PbMg2Se2S in #36
functional: PET-OMAD-S (machine-learned potential)
incompressibility: 32 GPa

ReMoS2Se2, two-dimensional structure, under an in-plane biaxial strain of +0.5%
functional: PBE
nearest-neighbor distance averaged over all atoms: 2.439 Å
height difference Δz between the highest and lowest atoms: 3.402 Å
shortest Re nearest-neighbour distance: 2.373 Å
longest center-to-vertex distance in the Re coordination polyhedron: 2.551 Å

MoNb in #65
functional: revPBE
cell volume per atom: 17.1 Å^3/atom

BiFeO3 in P4mm
functional: PET-OMat-S (machine-learned potential)
remark: not the ground state
cell volume per atom: 13.9 Å^3/atom
measured: BiFeO3 (R3c): volume 12.47 Å³/atom (295 K, diffraction)

ZnGaInO4 in #160, [11-20] axis strained uniaxially by -1%
functional: PET-OMat-S (machine-learned potential)
cell volume per atom: 12.1 Å^3/atom

chalcopyrite InCuSe2 in #122
functional: r2SCAN+D4
cell volume per atom: 24.3 Å^3/atom
measured: volume 24.26 Å³/atom (diffraction)

Al4GaInN6 in #8, (100) plane strained biaxially by +1.6%, remaining dimensions unchanged
functional: PBEsol
nearest-neighbor distance averaged over all atoms: 1.932 Å
shortest In nearest-neighbour distance: 2.113 Å
longest center-to-vertex distance in the In coordination polyhedron: 2.144 Å

MoTiN2 in P-6m2
functional: LDA
DOS within ~0.2 eV of EF: 0.576 states/eV per atom
average vF: 2.712 10⁵ m/s

Ta5MoHf4Si6 in #143
functional: PBE
remark: doubtful: it includes the strain energy of another functional's geometry
formation enthalpy: -0.60 eV per atom

ordered SrHf0.5Zr0.5O3 in #123
functional: HSE06@PBE
calculated VBM–CBM gap: 5.31 eV

AlTi2N3 in #186
functional: PBE
theoretical density: 3.885 g cm⁻³
nearest-neighbor distance averaged over all atoms: 1.946 Å
lattice constant a: 3.210 Å
c lattice constant: 15.78 Å
Ti-site bond length averaged over the 4 nearest neighbours: 1.990 Å

ordered Ba0.5Sr0.5TiO3 in #123, (100) plane strained biaxially by +2.4%, remaining dimensions unchanged
functional: PBE
average in-plane normal stress (+ tensile, − compressive): 8.129 GPa

zinc-blende CuCl in F-43m
functional: PBE
cell volume per atom: 20.1 Å^3/atom
measured: volume 19.90 Å³/atom (diffraction)

ordered Rb0.5K0.5MgF3 in #225
functional: HSE06@PBE
calculated minimum vertical band gap: 9.131 eV

Co3RuSi4 in #146, biaxial ε∥ = +2%, (0001) plane
functional: MACE-MPA-0 (machine-learned potential)
cell volume per atom: 11.7 Å^3/atom

AlBNAs in #187
functional: PBE+D3(BJ)
min. optical phonon freq. at Γ (imag. as negative): -58.65 cm-1

LaAs3O9 in #20
functional: SevenNet-l3i5 (machine-learned potential)
remark: without LO-TO splitting
ω_max(Γ): 926 cm-1

ordered In0.5Ga0.5Se, two-dimensional structure
functional: PBEsol+D3
remark: doubtful
conduction band minimum below the vacuum level: 4.35 eV

Au3RbSe2 in #164
functional: r2SCAN
incompressibility: 15 GPa

ordered Na0.5Li0.5TaSe3 in #146
functional: LDA
remark: without LO-TO splitting
ω_max(Γ): 299 cm-1

RhTe in Fm-3m
functional: PBE
cell volume per atom: 20.8 Å^3/atom
measured: RhTe (P63/mmc): volume 19.51 Å³/atom (diffraction)

ordered Hf0.75Zr0.25O2 in #25
functional: PBE
cell volume per atom: 11.4 Å^3/atom

NbHfN2 in #123, lattice fixed to that of HfZrN2
functional: PBE
DOS within ~0.2 eV of EF: 0.475 states/eV per atom

Ge2BiSbTe5 in #8
functional: r2SCAN
formation enthalpy: -0.07 eV per atom

brookite TiO2 in Pbca
functional: PBE
cell volume per atom: 11.0 Å^3/atom
measured: volume 10.72 Å³/atom (diffraction)

NiTaSi in #216
functional: MS2
cell volume per atom: 14.8 Å^3/atom

MoZrN2 in #194, pressure: 4 GPa
functional: PBEsol
cell volume per atom: 10.7 Å^3/atom

Cd3MgS2Se2 in P3m1
functional: PBE
direction-averaged hole mass mh (harmonic mean): 0.375 m_0

Zr2HfBa3O9 in #65, biaxial ε∥ = -3%, (001) plane
functional: PBEsol
longest center-to-vertex distance in the O coordination polyhedron: 2.124 Å
lattice strain perpendicular to the (001) planes: 1.682 %

SnSeS in #156
functional: HSE06@PBE
calculated minimum vertical band gap: 1.737 eV

VWSeTe3 in #156, biaxial ε∥ = +2.4%, (0001) plane
functional: LDA
DOS within ~0.2 eV of EF: 0.364 states/eV per atom
spin polarisation in the vicinity of the Fermi level: -16.77 %
max. atomic spin moment ms: 0.707 μ_B

CSi3 in #51
functional: LDA
DOS within ~0.2 eV of EF: 0.152 states/eV per atom